Calculated properties

According to PBE, KNbO$_{3}$ (C2/m, No. 12) has a formation energy of -2.49 eV/atom. As measured, KNbO3 (orthorhombic perovskite, Amm2) has a formation enthalpy of -1336 kJ/mol (powder, 298 K, oxide melt solution calorimetry with thermochemical cycle).
At the SevenNet-0 (machine-learned potential) level, HfCrTiN$_{3}$ (Imm2, No. 44) shows a formation energy of -1.32 eV/atom.
At the PBEsol level, Ta3W2C5 (C2/m) shows a formation energy of -0.34 eV/atom.
At the PBEsol level, CoAl$_{2}$ (P$\bar{3}$m1, No. 164) shows a formation energy of -0.20 eV/atom.